formula	symmetry	case	functional	remark	result	lab value
VO2	Fm-3m	-	SCAN	doubtful: it includes the strain energy of another functional's geometry	energy relative to the C2/m structure 312.8 meV/atom	-
Cd2MnSeTe2	Imm2	-2% biaxial strain in the (001) plane	PBEsol	-	volume 30 Å³ per atom	-
Bi2RuFeO6	R3	-	MACE-MPA-0 (machine-learned potential)	doubtful: the cell's symmetry or starting geometry may have kept it from a lower structure	shear modulus (Hill average) 39.89 GPa; Young's modulus (Hill average) 105.9 GPa; elastic constant C11 172.4 GPa; elastic constant C12 101.3 GPa; elastic constant C13 69.46 GPa; elastic constant C33 122.8 GPa	-
cubic Ag2O	-	-0.8% biaxial strain in the (001) plane	LDA	-	volume 17 Å³ per atom	unstrained Ag2O (Pn-3m): volume 17.98 Å³/atom (diffraction)
HfZrGe2O8	I-4	-	MACE-MPA-0 (machine-learned potential)	-	bulk modulus 210 GPa	-
Cs2Pt3S2Se2	Fmm2	-3% uniaxial strain along [100]	LDA	doubtful	hole mass (harmonic mean over directions) 1.080 m_e	-
InGaAl2O6	Cm	-	MACE-MPA-0 (machine-learned potential)	-	lowest optical phonon at the zone centre (negative if imaginary) 109.5 cm⁻¹	-
thortveitite-type In2Ge2O7	C2/m	at 3 GPa	r2SCAN	-	lattice constant a 6.674 Å; lattice constant b 8.747 Å; lattice constant c 4.924 Å; density 5.752 g/cm³; mean distance to the nearest neighbour 1.810 Å; shortest distance from In to its first shell of neighbours 2.113 Å	In2Ge2O7 (C2/m): a = 6.647, b = 8.773, c = 4.918 Å (300 K, X-ray diffraction, on the paper's own axes)